TiVO4 (I41md), +1.5% biaxial strain in the (001) plane | DFT (PBEsol) | cell volume per atom 10.2 Å^3/atom
ScFeAl2O6 (P-3m1) | DFT (PBE) (remark: not the ground state) | cell volume per atom 10.3 Å^3/atom
GaNbS4 (P2/m), -1% (100) biaxial strain | PBE+D3(BJ) | cell volume per atom 19.1 Å^3/atom
CsCl-type TiRu, at 1.5 gigapascals | MACE-MPA-0 (machine-learned potential) | cell volume per atom 14.5 Å^3/atom; vs observed: TiRu (Pm-3m) at ambient pressure: volume 14.47 Å³/atom (diffraction)
Fe6GaAs (P-6m2), spins ferromagnetic | DFT (PBE) | cell volume per atom 12.2 Å^3/atom
NbCo (P-6m2) | DFT (PBEsol) | cell volume per atom 13.8 Å^3/atom
AuCu9Ga2 (P3m1), +0.8% (0001) biaxial strain | PET-OMAD-S (machine-learned potential) | cell volume per atom 12.7 Å^3/atom
wurtzite GaN (P6_3mc), uniaxially strained by -1% along [0001] | Tersoff (force field) | cell volume per atom 11.3 Å^3/atom; vs observed: unstrained GaN (P63mc): volume 11.52 Å³/atom (diffraction)
ScMn4Al8 (I4/mmm), uniaxially strained by +1% along [100] | DFT (PBEsol) | cell volume per atom 14.1 Å^3/atom; vs observed: unstrained ScMn4Al8 (I4/mmm): volume 14.99 Å³/atom (diffraction)
Cd2ZnS2Se (P3m1) | Stillinger-Weber (force field) | cell volume per atom 24.0 Å^3/atom
CdZnSe2 (P3m1), uniaxially strained by -2% along [1-100] | PET-OMat-S (machine-learned potential) | cell volume per atom 26.5 Å^3/atom
Ge3As4 (P31c) | DFT (PBEsol) | cell volume per atom 24.3 Å^3/atom
anatase-type ZrO2 | DFT-LDA | cell volume per atom 14.0 Å^3/atom; vs observed: ZrO2 (P21/c): volume 11.73 Å³/atom (298 K, diffraction)
CuAu-ordered AlGaN2 (P-4m2), -1% (001) biaxial strain | DFT (PBEsol) | cell volume per atom 10.8 Å^3/atom
NbNi3 (Pm-3m) | DFT (PBE) | cell volume per atom 12.5 Å^3/atom; vs observed: NbNi3 (Pmmn): volume 12.44 Å³/atom (diffraction)
CoPt2NiSi4 (Pm) | DFT (PBEsol) | cell volume per atom 13.2 Å^3/atom